At the SevenNet-l3i5 (machine-learned potential) level, Au₂SnSb [P4/mmm] shows a B_0 of 75 GPa.
According to PET-OMat-S (machine-learned potential), Y2Ag2MgGa2 [P-1] (P-1 order) has a mean atomic volume of 21.3 Å^3/atom.
At the r²SCAN level, ZrNbSiGe [Pmmm] (under biaxial strain of +1% in the (100) plane) shows a longest center-to-vertex distance in the Si coordination polyhedron of 2.686 Å and an out-of-plane strain ε_⊥ for the (100) orientation of -0.796 %.
At the PET-OMAD-S (machine-learned potential) level, Mg₄Rh₂PtAu [R3̄m] (under biaxial strain of +0.5% in the (0001) plane) shows an E_strain of 0.595 meV atom⁻¹ and an average in-plane normal stress (+ tensile, − compressive) of 1.246 GPa.
At the PET-MAD-S 1.6 (machine-learned potential) level, SrAgAs [I4₁md] (remark: without LO-TO splitting) shows a maximum zone-center phonon frequency (no LO-TO splitting) of 187 cm⁻¹.
According to PET-OMat-S (machine-learned potential), NiAgAl₅ [R3m] (remark: without LO-TO splitting) has a maximum zone-center phonon frequency (no LO-TO splitting) of 338 cm⁻¹.
According to HSE, tungsten trioxide [P4̄2₁m] (under biaxial strain of +1% in the (110) plane) has an out-of-plane strain ε_⊥ for the (110) orientation of -0.869 %.
At the r2SCAN+D3(BJ) level, C₈H₆S₂ [P2₁/c] (shear strain of +1.2% between the [001] and [010] directions) (remark: without LO-TO splitting) shows a maximum zone-center phonon frequency (no LO-TO splitting) of 3247 cm⁻¹.
According to MACE-MPA-0 (machine-learned potential), Ba₂DySbO₆ [Fm3̄m] has a mean atomic volume of 15.4 Å^3/atom. As measured, it has a volume of 14.98 Å³/atom (diffraction).
At the r²SCAN level, Fe5RhPt2 [I4/mmm] shows a density of electronic states g(E) within roughly 0.2 eV on either side of the Fermi level of 0.847 states/eV per atom, a spin polarisation in the vicinity of the Fermi level of -60.94 % and a largest local spin magnetic moment μ_spin of 3.038 μ_B.
According to r²SCAN, PbPr₂Sc₂O₇ [I4/mmm] (at a pressure of 4 GPa) has a net magnetization of 0.33 μ_B/atom.
According to PET-OMat-S (machine-learned potential), Mg₂ScN [R3̄m] has a mean atomic volume of 17.8 Å^3/atom.